Compound & Space group & System & Theory & Volume per atom [Å3/atom] & experiment \\
\hline
S₈V₃W & P6̄m2, #187 & - & r2SCAN+D3(BJ) & 17.6 & - \\
Li₂MgSSe₃Si & P1, #1 & - & DFT-PBEsol & 22.5 & - \\
Cs2Al2As2S & C2/m & at 8 GPa & DFT-PBEsol & 23.8 & - \\
NaPt2Se3 & R-3m & - & DFT (LDA) & 21.8 & - \\
Ba₂MgSr & F4̄3m, #216 & - & DFT-HSE06 & 48.5 & - \\
AlMgZn & I4mm, #107 & - & rev-vdW-DF2 & 17.4 & - \\
alpha-tin monoxide & P4/nmm, #129 & - & r2SCAN+D3(BJ) & 17.2 & volume = 18.13 Å³/atom (296 K, diffraction) \\
Al₂PdZr & Cmcm, #63 & - & DFT-r2SCAN & 17.0 & - \\
Al₃Rh₂Ta & P4mm, #99 & - & MACE-MPA-0 (machine-learned potential) & 14.6 & - \\
Cd₃STe₃Zn & R3m, #160 & -1.5% biaxial strain in the (11-20) plane & PET-OMat-S+D3(BJ) (machine-learned potential) & 30.1 & - \\
AlGa₂In₂N₅ & R3̄m, #166 & - & MACE-MPA-0 (machine-learned potential) & 10.8 & - \\
CdCu₄Sc & F4̄3m, #216 & +2.4% biaxial strain in the (110) plane & DFT-r2SCAN & 14.7 & - \\
InGa3P3As & Cm & - & DFT-r2SCAN & 22.1 & - \\
INU & P4/nmm, #129 & - & LDA+U & 23.6 & volume = 24.43 Å³/atom (diffraction) \\
SnGeSi2O8 & Cmmm & - & SCAN & 9.2 & - \\
F₆GaNaSr & P312, #149 & - & DFT-PBEsol & 14.6 & - \\
Fe4HfSi3 & P4/mmm & -1% biaxial strain in the (001) plane & DFT-r2SCAN & 11.2 & - \\
As₄GaNSb₄ & I4̄, #82 & - & DFT-r2SCAN & 24.7 & - \\
CGeSiSn & Cc, #9 & at 10 GPa & DFT-r2SCAN & 16.5 & - \\
Cd₃O₄Zn & P4̄3m, #215 & +1% biaxial strain in the (110) plane & WC & 15.2 & - \\
As₂CsCu₃K₂ & R3̄m, #166 & - & PBEsol+D3 & 24.2 & - \\
Ag₂Al₂Mg & C2/m, #12 & at 4.5 GPa & DFT-r2SCAN & 16.6 & - \\
Ga3Al3P2Sb4 & P3m1 & - & DFT (LDA) & 25.3 & - \\
FNiO₂ & C222₁, #20 & - & DFT-PBEsol & 9.4 & - \\